Calculated properties

Task: estimate the PBE+D3 result for F1 K3 Te1 (Pm-3m) (biaxially strained by -1.2% in the (001) plane) (remark: doubtful).
Answer: strain-induced change in total energy 1.347 meV per atom and direction-averaged in-plane stress σ_ip (positive for tension) -0.641 GPa

Task: estimate the GGA-PBE result for Hg1 Se1 Te1 Zn1 (Pmm2) (biaxially strained by +0.5% in the (100) plane).
Answer: longest Se bond length in the first coordination shell 2.734 angstrom and ε_⊥ (normal to the (100) plane) -0.415 %

Q: What does PET-OMat-S (machine-learned potential) give for ordered Nb₀.₇₅Ta₀.₂₅O₂ (C222) (biaxially strained by +1% in the (100) plane)?
A: The atomic volume is 12.7 Å³/atom.

Task: estimate the GGA-PBEsol result for the lithium aluminum oxide LiAlO₂ (R-3m).
Answer: lowest optical phonon frequency at Γ (imaginary shown as negative) -234.8 cm-1, average electronic part of the relative permittivity 3.056, directionally averaged long-wavelength refractive index 1.748 and linear birefringence (e-ray index minus o-ray index) -0.084
Experiment gives LiAlO2 (phase not stated) a refractive index of 1.6038 (at 589 nm, least principal value).

Q: What does GGA-PBE give for N2 Si1 Zn1 (P3m1) (at 3 GPa) (remark: without LO-TO splitting)?
A: The maximum zone-center phonon frequency (no LO-TO splitting) is 1001 cm-1.

Q: What does GGA-PBEsol give for HfSn3Se8 (Pm-3m)?
A: The formation enthalpy is -0.28 eV/atom.

Q: What does GGA-PBEsol give for O2 Se1 Sr1 Zr1 (P4/mmm)?
A: The crystal density is 5.187 g/cm3, the average nearest-neighbor distance is 2.372 angstrom, the cell length a is 4.160 angstrom, the unit-cell edge length c is 5.360 angstrom and the mean bond length between the Sr site and its 12 nearest neighbours is 3.242 angstrom.

Q: What does r2SCAN meta-GGA give for Ge1 Pd1 Pt3 Si3 (Pm) (biaxially strained by +3% in the (100) plane)?
A: The near-Fermi-level density of states (DOS, window half-width ≈ 0.2 eV) is 0.274 states/eV per atom.

Task: estimate the PBE+D3(BJ) result for TaPtSe2Te2 (P2/m).
Answer: atomic volume 24.5 Å³/atom

Q: What does GGA-PBE give for m-ZrO₂ (biaxially strained by +0.75% in the (001) plane)?
A: The longest Zr bond length in the first coordination shell is 2.311 angstrom and the ε_⊥ (normal to the (001) plane) is -0.693 %.

Task: estimate the GGA-PBE result for zinc-blende CdTe (F-43m).
Answer: polycrystalline shear modulus in the Voigt-Reuss-Hill approximation 13.16 GPa, E_Hill 35.16 GPa, relative energy vs. the wurtzite polymorph -2.04 meV per atom, Poisson's ratio ν_H in the Hill approximation 0.336, longitudinal sound speed in the polycrystalline material 3.128 km s⁻¹ and polycrystalline transverse sound velocity 1.554 km s⁻¹
As measured, it has a shear modulus of 14.2 GPa, a Young's modulus of 37 GPa (zincblende), a Poisson's ratio of 0.4, a longitudinal speed of sound of 3.4 km/s (zincblende, 300 K) and a transverse speed of sound of 1.7 km/s (zincblende, 300 K).

Task: estimate the GGA-PBEsol result for delafossite CuRhO₂ (biaxially strained by +1.5% in the (0001) plane).
Answer: cell length a 3.117 angstrom, unit-cell edge length c 16.75 angstrom, crystal density 7.018 g/cm3, average nearest-neighbor distance 1.878 angstrom, minimum first-shell coordination distance d_min of Rh 2.043 angstrom and longest Rh bond length in the first coordination shell 2.043 angstrom
When unstrained CuRhO2 (CsCl2I type, R-3m) is measured, a = 3.075, c = 17.165 Å.

Q: What does GGA-PBEsol give for the ruthenium molybdenum nitride RuMoN₂ (R-3m)?
A: The lowest optical phonon frequency at Γ (imaginary shown as negative) is -107.6 cm-1.

Q: What does GGA-PBEsol give for In2 O2 Te1 (I4/mmm)?
A: The near-Fermi-level density of states (DOS, window half-width ≈ 0.2 eV) is 0.212 states/eV per atom.

Task: estimate the rSCAN result for the Fe-Pd compound FePd (Pm-3m) (remark: not the ground state).
Answer: net magnetization 1.84 μ_B/atom
In experiments on Fe0.5Pd0.5 (alloy, Fm-3m), the saturation moment per atom is 1.586 μB.

Q: What does GGA-PBEsol give for the zirconium titanium molybdenum silicide ZrTiMoSi₆ (P2)?
A: The near-Fermi-level density of states (DOS, window half-width ≈ 0.2 eV) is 0.269 states/eV per atom.